Computed values

At the r2SCAN meta-GGA level, In2Al3P5 in I-4m2 (at 1 GPa) shows a computed band gap of 1.68 eV.

According to HSE06 hybrid DFT, V2GaN in P6_3/mmc, hexagonal has a computed band gap of 0.00 eV.

According to TPSSh, zinc-blende mercury selenide (under biaxial strain of -2% in the (110) plane) has a computed band gap of 0.21 eV. Experimentally, unstrained HgSe (F-43m) has a band gap of 0.0 eV (zero-gap material).

At the MVS level, alpha-Sr2CrO4 shows a computed band gap of 0.00 eV. As measured, Sr2CrO4 (I4/mmm) has a band gap of 0.3 eV (film, in-plane optical conductivity).

According to r2SCAN meta-GGA, Ca2SSe in R-3m has a computed band gap of 2.56 eV.

According to HSE12, body-centered cubic vanadium has a computed band gap of 0.00 eV. Measurements on V (Im-3m) find a band gap of 0 eV (a metal, no gap).

At the TPSSh level, AgGaS2 (silver thiogallate) in Cc, monoclinic (cell parameters taken from AuGaS2) shows a computed band gap of 1.97 eV. When unstrained AgGaS2 (chalcopyrite, I-42d) is measured, the band gap is 2.68 eV.

At the HSE06 hybrid DFT level, Sr3Ag2Cu2P4 in P-3m1 shows a computed band gap of 0.00 eV.

At the HSE06 hybrid DFT level, Cr3N2 in R-3m, rhombohedral (cell parameters taken from Mo3N2) shows a computed band gap of 0.00 eV.

At the HSE06 hybrid DFT level, TiAg3 in P6_3/mmc, hexagonal shows a computed band gap of 0.00 eV.

According to DFT (PBEsol), WAl in I4_1/amd, tetragonal has a computed band gap of 0.00 eV.

At the rev-vdW-DF2 level, ordered Ba0.5Sr0.25Ca0.25 in F-43m, cubic shows a computed band gap of 0.00 eV.

At the rSCAN level, Zn3S2Te in P3m1, trigonal shows a computed band gap of 0.74 eV.

At the HISS level, V5Cu in Cmmm, orthorhombic shows a computed band gap of 0.00 eV.

At the DD-r2SCANH level, wurtzite cadmium sulphide in P6_3mc, hexagonal (uniaxial [0001] strain of +3%, laterally clamped) shows a computed band gap of 2.40 eV. Measurements on unstrained CdS (P63mc) find a band gap of 2.42 eV (bulk).

According to HSE06 hybrid DFT, InAl3N2P2 in Cm (remark: doubtful) has a computed band gap of 0.31 eV.

According to r2SCAN+rVV10, Ni5GeAl in P4/mmm has a computed band gap of 0.00 eV.

At the HISS level, In3Ga2P2Sb3 in C2, monoclinic (under biaxial strain of +0.8% in the (010) plane) shows a computed band gap of 1.26 eV.

At the GW (G₀W₀@PBEsol) level, rock-salt scandium monoselenide in Fm-3m, cubic (under biaxial strain of -2% in the (001) plane) shows a computed band gap of 0.00 eV.

According to r2SCAN+rVV10, BaPd2Ge in R-3m, rhombohedral has a computed band gap of 0.00 eV.

According to HSE06 hybrid DFT, CdZnSeTe in Pmm2 has a computed band gap of 1.45 eV.

At the DD-RSH-CAM level, RbIBr2 (rubidium dibromoiodide) in P6_3/mmc, hexagonal (cell parameters taken from KIBr2) shows a computed band gap of 4.58 eV.

According to rVV10, BiSbAlS4Br in Cm, monoclinic has a computed band gap of 1.51 eV.

According to B3LYP, MgCd2Zn3Te6 in P3m1 has a computed band gap of 1.84 eV.

According to mBJ, Ba2Nb2O7 in C2/m, monoclinic (external pressure of 12 GPa) has a computed band gap of 4.03 eV.

According to HISS, RuSn in P63/mmc has a computed band gap of 0.00 eV.

According to PBEsol+D3(BJ), AgAlTe2 (silver aluminum telluride) in P-4m2, tetragonal has a computed band gap of 0.53 eV. In experiments on AgAlTe2 (chalcopyrite, I-42d), the band gap is 2.27 eV (direct).

According to HSE06 hybrid DFT, SnSiC in P-3m1, trigonal (-1.5% uniaxial strain parallel to [1-100]) (remark: doubtful) has a computed band gap of 0.36 eV.

According to r2SCAN meta-GGA, Hf3VP4 in P3m1, trigonal (cell parameters taken from Hf3TiP4) has a computed band gap of 0.00 eV.

At the r2SCAN meta-GGA level, TiZr2Si2 in P4/mbm, tetragonal shows a computed band gap of 0.00 eV.

At the HSE06 hybrid DFT level, SrSe4 in C2/c, monoclinic (remark: doubtful: this method may have relaxed the cell to another structure than the given one) shows a computed band gap of 1.67 eV.

At the HSE06 hybrid DFT level, Au2Ga2Te3Se in C2 (-3.6% biaxial strain in the (001) plane) shows a computed band gap of 0.33 eV.